crystal, symmetry, case, experiment, method, remark, result
ZrNF, P21/c, -, -, DFT (r2SCAN), -, ρ_calc 5.43 g/cm³; energy relative to competing phases -100 meV atom⁻¹; E_coh 6.62 eV/atom
Sr3SnSe4, I4132, -, -, r2SCAN+rVV10, -, average volume per atom 29.7 Å³/atom
SrCaZnF6, Cmc21, "ion: Mn2+, site: Ca", -, "a hybrid's calculation of manganese's light (HSE06 ΔSCF on r2SCAN+U's structure, scaled to measurement)", -, luminescence energy of divalent manganese 2.36 eV
"Al4AsSb3 on GaIn3Sb4 at +0.6% strain, anion first", -, -, -, VASP (PBE), positive if it keeps its carrier in the second material, valence band offset (VBO) 0.203 eV; conduction band edge offset 0.392 eV
Pd8In2Po, P4/mmm, -, -, DFT (r2SCAN), -, average volume per atom 17.4 Å³/atom
CsMoO2(PO4), Fddd, -, -, DFT (r2SCAN), -, computed band gap E_g 3.12 eV
NiSbAs, Pbca, -, -, DFT (r2SCAN), -, average volume per atom 18.4 Å³/atom
SmIrSi, I41md, -, -, DFT (r2SCAN), 4f moments left out, magnetic moment 0.00 μ_B/atom
"InP grown at 725 °C with anion share 1, incorporating 25% GaP and 10^19.25 magnesium atoms per cm³", -, -, -, VASP (PBEsol with hybrid band edges), "in holes, at the solubility limit", log10 of the maximum achievable doping in cm⁻³ 16.68
ZrSe3, P21/m, -, -, r2SCAN+D4, -, barrier height for layer gliding 2.05 meV Å⁻²; sliding energy barrier (higher value if there are two interlayer gaps) 2.05 meV Å⁻²
"Ge: germanium with 3 O added, structure 4ce5cf", -, -, -, our DFT code (PBEsol), -, E_rel (start = 0) -4.47 eV
Mg5ZnO6, P-3m1, -, -, DFT (r2SCAN), -, average volume per atom 9.4 Å³/atom
LaHTe, P63/mmc, -, -, r2SCAN+rVV10, -, formation energy from the elements -1.49 eV/atom
Heusler Pd2ZrAl, Fm-3m, (331) face, -, DFT (r2SCAN), -, specific surface energy 1.67 J m-2
TlAc2I2, P-3m1, -, -, rev-vdW-DF2, -, ρ_calc 7.12 g/cm³; energy relative to competing phases 51 meV atom⁻¹; N(E_F) 0.48 per eV per atom
Zr2GaC MAX phase, -, (10-11) face, -, r2SCAN+rVV10, -, specific surface energy 2.15 J m-2
ZrNiGa, P-62m, -, -, DFT (r2SCAN), -, ρ_calc 7.82 g/cm³; E_coh 5.09 eV/atom; N(E_F) 0.29 per eV per atom
"GaAs, doped with 10^17.5 cm⁻³ Be, grown at 550 °C with anion share 0.8", -, -, -, VASP (PBEsol with hybrid band edges), -, log₁₀(p/cm⁻³) 17.46; acceptor transition level relative to the VBM 0.0202 eV; log10 dopant solubility [cm^-3] 19.51; solute supersaturation Δμ -0.671 eV
bismuthinite (Bi2S3), Pnma, -, band gap = 1.3 eV (orthorhombic), hybrid DFT (HSE06), -, computed band gap E_g 2.06 eV
CsCdPO4, I-4, -, -, r2SCAN+rVV10, -, formation energy from the elements -2.17 eV/atom
Ca19CrS20, P21, -, -, DFT (r2SCAN), the magnetic order is undecided, magnetic moment 0.10 μ_B/atom
"AlSb with 10^19 germanium dopant atoms per cubic centimetre, synthesized at 900 °C with the anion share set to 0.5", -, -, -, VASP (PBEsol with hybrid band edges), -, log₁₀(p/cm⁻³) 18.80; log10 dopant solubility [cm^-3] 20.15; solute supersaturation Δμ -0.295 eV
La2Sc2Ru3H2, I4/mmm, -, -, DFT (r2SCAN), -, magnetic moment 0.00 μ_B/atom
CoNiSb, Cmcm, -, -, DFT (r2SCAN), -, magnetic moment 0.00 μ_B/atom
"GaSb, doped with 10^20.12 cm⁻³ Zn, grown at 695 °C with anion share 0.9", -, -, -, HSE (33% exact exchange) defect energies in mass action, -, log₁₀(p/cm⁻³) 20.11; solute supersaturation Δμ -0.279 eV
KAg2ScCl6, P21, -, -, r2SCAN+rVV10, -, formation energy from the elements -1.73 eV/atom
NiAl12, I4/mmm, "(001) face, spin polarization neglected", -, DFT (r2SCAN), -, specific surface energy 1.10 J m-2
Rb2Sn2O3, C2/m, -, -, DFT (r2SCAN), -, ρ_calc 4.64 g/cm³; E_coh 3.93 eV/atom
"TiN on 2.2 nm HfO2 and 0.7 nm SiO2, cap plane with 1 Al and 2 Zr, oxygen plane with 1 vacant, contact plane with 4 Pt", -, -, -, our DFT code (PBE), -, V_th 0.00747 V; decimal logarithm of the gate-oxide leakage current density -4.33 A/cm²; Q_ch/q 10.2 10¹²/cm²; gate effective work function 4.22 eV; interfacial work of separation 3.04 J m-2
NaN3, R-3m, (11-20) face, -, r2SCAN+rVV10, -, specific surface energy 0.33 J m-2
Ba4Ag3F11, R3m, -, -, r2SCAN+rVV10, -, ρ_calc 5.30 g/cm³; energy relative to competing phases 65 meV atom⁻¹; E_coh 4.70 eV/atom
RbBr2F, P-6m2, -, -, DFT (r2SCAN), -, average volume per atom 35.5 Å³/atom